Simulation summary

MnFeNi₆ in Fm-3m, -2.25% biaxial strain in the (001) plane by GGA-PBEsol => volume 10.5 Å³ per atom
Pb4C3Ge in Cm by GGA-PBE => volume 21.2 Å³ per atom
Ba₂ZrSnO₆ in Fm-3m by rigid-ion Morse (force field) => volume 14.4 Å³ per atom
HfSSe in P2/m, +2.25% biaxial strain in the (100) plane by PBE+D3(BJ) => volume 23.8 Å³ per atom
ZrSe2 in P-3m1, -2% uniaxial strain along [1-100] by MACE-MPA-0+D3(BJ) (machine-learned potential) => volume 24.2 Å³ per atom
HfTiMo₂ in P2/m, at 4.5 GPa by CHGNet 0.3.0 (machine-learned potential) => volume 17.0 Å³ per atom
ZrSi₃O₈ in C2/m by vdW-DF-C09 => volume 9.1 Å³ per atom
Ga₂NAs in R3m by GGA-PBEsol => volume 17.0 Å³ per atom
BaPbZr₂O₆ in Amm2, +1.5% biaxial strain in the (001) plane by GGA-PBEsol => volume 14.9 Å³ per atom
spinel zinc chromite, -2.4% biaxial strain in the (001) plane by rigid-ion Morse (force field) (remark: not the ground state) => volume 10.2 Å³ per atom; vs measured: unstrained ZnCr2O4 (Fd-3m): volume 10.32 Å³/atom (298 K, diffraction)
TaNbN in P3m1, -0.5% uniaxial strain along [0001] by PET-OMAD-S (machine-learned potential) => volume 13.2 Å³ per atom
Na4IrO4 in I4/m by GGA-PBEsol => volume 13.1 Å³ per atom